According to MACE-MPA-0 (machine-learned potential), Nb2C (P-3m1, trigonal) has a volume of 14.1 Å^3/atom.

According to rev-vdW-DF2, MoW2Ta2 (Fmm2, orthorhombic) (-1.6% axial strain in the [001] direction) has a volume of 16.5 Å^3/atom.

In the lab, SiC (P63mc) shows a volume of 10.34 Å³/atom (diffraction). At the LDA level, wurtzite SiC (starting from the wurtzite structure) shows a volume of 10.2 Å^3/atom.

In the lab, Mn2BaO3 (Immm) shows a volume of 14.23 Å³/atom (diffraction). At the CHGNet 0.3.0 (machine-learned potential) level, Mn2BaO3 (Cmmm, orthorhombic) (remark: doubtful: it relaxed to a cell whose proportions differ from the given one's by over 8%) shows a volume of 17.0 Å^3/atom.